W₂Al (P4₂/mnm, tetragonal) was studied in DFT-PBE, where its bulk modulus B equals 235 GPa.
Within DFT (r2SCAN), MnCl2 (C2/m) (+4.5% shear strain between [010] and [100]) is found to have a net magnetic moment μ of 0.0 μB per atom.
Within RPBE, CsCl-type RbI (under biaxial strain of +1% in the (001) plane) is found to have a cell volume per atom of 52 Å³ per atom. Experiment gives unstrained RbI (Fm-3m) a volume of 49.47 Å³/atom (diffraction).
CdSnO₂ (P4mm, tetragonal) (under 0.5 GPa) was studied in PBE+D3(BJ), where its relative volume change equals -1.629 %.
CdCaF₄ (Cmmm, orthorhombic) was studied in DFT-PBE, where its CBM effective mass equals 0.57 m₀.
Within DFT (r2SCAN), Ta₂VC₃ (C2/c, monoclinic) ([100], [010] shear strain component = +1.12%) is found to have an average nearest-neighbor distance of 2.135 Å, a minimum first-shell coordination distance d_min of V of 2.088 Å and a maximum distance from V to its first-shell neighbors of 2.287 Å.
t-Te (under biaxial strain of +0.8% in the (0001) plane) was studied in PBE+D3(BJ), where its a-axis lattice constant equals 4.344 Å, its c lattice constant equals 5.938 Å, its crystal density equals 6.549 g/cm3, its average nearest-neighbor distance equals 2.913 Å, its minimum first-shell coordination distance d_min of Te equals 2.913 Å and its maximum distance from Te to its first-shell neighbors equals 2.913 Å. Experiment gives unstrained Te (hexagonal A8, P3121) a = 4.456, c = 5.927 Å (293 K). Experiment gives unstrained Te (hexagonal-rhombohedral, metallic, P3121) a density of 6.24 g/cm³.
Within DFT-PBEsol, SnGeSi2O8 (Pm) is found to have a hole effective mass (harmonic mean over directions) of 1.368 m₀.
Within DFT-PBEsol, ordered Sn₀.₅Ge₀.₅P (I-42d, tetragonal) is found to have an electronic DOS in a window of about ±0.2 eV centered on the Fermi energy of 0.286 states/eV per atom.
ordered Si₂.₅Ge₀.₅N₄ (Pm, monoclinic) (+3% strain along the [100] axis, no transverse cell relaxation) was studied in GFN1-xTB (tight binding), where its strain energy E_s equals 9.085 meV per atom and its uniaxial stress (+ tensile, − compressive) equals 8.290 GPa.
Within optB88-vdW, ZrWMo₂S₈ (Pmm2, orthorhombic) is found to have a cell volume per atom of 19 Å³ per atom.
CsNi3Sn3 (Pmmn) was studied in DFT-PBE, where its net magnetic moment μ equals 0.0 μB per atom.
SnSiO4 (C2) was studied in DFT (LDA) (remark: doubtful), where its hole effective mass (harmonic mean over directions) equals 5.790 m₀.
A sheet of MoS2 (+0.5% biaxial strain in its plane) was studied in DFT-PBEsol, where its strain energy E_s equals 0.513 meV per atom and its average in-plane stress (tensile positive) equals 0.727 N/m.
Al₂B₂N₃As (Pmm2, orthorhombic) (under 2 GPa) was studied in mBJ, where its computed energy gap equals 1.6 eV.
Within DFT-PBEsol, TaBGe2 (R3m) (on the lattice of VBGe2) is found to have an average nearest-neighbor distance of 2.311 Å and an average distance from the Ta site to its 3 nearest neighbors of 2.234 Å.
Within PBE+U, Mn₂CoMoO₆ (R3, rhombohedral) is found to have an a-axis lattice constant of 5.323 Å and a c lattice constant of 14.03 Å.
Within DFT (LDA), rock-salt GeSe (Fm-3m) is found to have a longitudinal wave speed c_L in a polycrystal of 4.839 km s⁻¹, a polycrystalline transverse sound velocity of 2.939 km s⁻¹ and a θ_D from the mean sound velocity of 351.0 K.
Within DFT-PBEsol, H4AsF (P63mc) is found to have an average electronic part of the relative permittivity of 1.648, a static refractive index n(0) averaged over directions of 1.284 and a birefringence (n_e − n_o) of 0.084.
Within rVV10, ordered WSe₁.₅Te₀.₅ (Imm2, orthorhombic) (ordering with Imm2 symmetry, 36% of pairs unlike) (remark: doubtful) is found to have a CBM effective mass of 0.55 m₀.
Ga₂AlP₃ (P3m1, trigonal) (+2.4% strain along the [1-100] axis, no transverse cell relaxation) was studied in DFT (r2SCAN), where its computed energy gap equals 1.8 eV.
In₂GaP₃ (P3m1, trigonal) was studied in HSEsol, where its computed energy gap equals 1.4 eV.
LaOI (P4/nmm, tetragonal) was studied in MACE-MPA-0+D3(BJ) (machine-learned potential), where its E_form equals -3.1 eV per atom.
WVO₄ (Cmmm, orthorhombic) (under biaxial strain of +0.5% in the (010) plane) was studied in DFT-PBE, where its a-axis lattice constant equals 6.678 Å, its unit cell dimension b equals 6.840 Å, its c lattice constant equals 2.876 Å, its crystal density equals 7.553 g/cm3, its average nearest-neighbor distance equals 1.971 Å and its minimum first-shell coordination distance d_min of O equals 1.948 Å.